How well do first-principles methods describe CsMnHP3O10 (C2)?

Volume: expt.: 14.49 Å³/atom (diffraction) | calculated: r2SCAN+U 14.66 Å³/atom; r2SCAN 14.62 Å³/atom